Ta2VC2 (space group R-3m) by MS1 -> volume 12 Å³ per atom
Be2HgZnSe4 (space group Cm) by DD-RSH-CAM -> calculated band gap 2.5 eV
SrCaSn2N4 (space group P4mm) by PBEsol -> volume 16 Å³ per atom
TiTa4 (space group R-3m), -1.2% (0001) biaxial strain by PET-OMAD-S (machine-learned potential) -> energy relative to the unstrained cell 2.340 meV/atom, mean in-plane stress, positive in tension -1.816 GPa
Pb2Sn2Se2TeS (space group Cm), +1.6% uniaxial strain along [010] by r²SCAN -> volume 30 Å³ per atom
TiCrC2 (space group R3m) by HSE06 -> lowest optical phonon at the zone centre (negative if imaginary) 274.9 cm⁻¹
Zr2PdN (space group P63/mmc) by MS2 -> volume 16 Å³ per atom
K2PtSe2 (space group Immm) by PBEsol -> mean electronic relative permittivity 6.255, long-wavelength refractive index (mean over directions) 2.501
Rb2TlI3 (space group Immm), -1.5% (001) biaxial strain by LDA -> volume 42 Å³ per atom
Mg3Zn2Se2Te3 (space group R3m) by BLYP -> volume 32 Å³ per atom
SrMg2Sb2O8 (space group R-3) by MACE-MPA-0 (machine-learned potential) -> elastic constant C44 19.18 GPa, Poisson's ratio (Hill average) 0.253, longitudinal speed of sound in a polycrystal 3.954 km/s, transverse speed of sound in a polycrystal 2.274 km/s, elastic Debye temperature 311.8 K
Ta2Au (space group Fmmm) by r²SCAN -> volume 18 Å³ per atom
Mg2Hg5Se2Te5 (space group R3m) by SevenNet-0 (machine-learned potential) (remark: without LO-TO splitting) -> top optical phonon 270 cm⁻¹
BeCdSe2 (space group Cm), -2.25% (010) biaxial strain by r²SCAN -> static permittivity 9
Hf2Co (space group I4/mcm) by PET-OMat-S (machine-learned potential) -> energy of formation -0.3 eV per atom
MgZnO2 (space group P4/nmm), under 2 GPa by HSE06 -> calculated smallest direct gap 4.742 eV [experiment: MgZnO2 (alloy, P63mc): band gap 4.5 eV (film)]
Al2BP2As (space group I-4m2), -0.8% biaxial strain in the (001) plane by r²SCAN -> calculated smallest direct gap 1.122 eV
BaSnP2O8 (space group C2/m) by PBEsol (remark: without LO-TO splitting) -> top optical phonon 1160 cm⁻¹
Sr3La4O9 (space group R32) by PBEsol -> energy of formation -3.1 eV per atom
Pb2CaS3 (space group P-3m1) by DD-r2SCANH -> calculated smallest direct gap 1.976 eV
GeSb2S2Te2 (space group R3m) by optB88-vdW -> bulk modulus 35 GPa
HfAuPtZn (space group F-43m) by MACE-MPA-0 (machine-learned potential) -> lowest optical phonon at the zone centre (negative if imaginary) 60.48 cm⁻¹
Rb4AuICl2 (space group P2/m) by LDA -> calculated band gap 3.1 eV
Rh2O3(II)-type Al2O3 by HSE06 -> volume 8 Å³ per atom [experiment: Al2O3 (R-3c): volume 8.53 Å³/atom (diffraction)]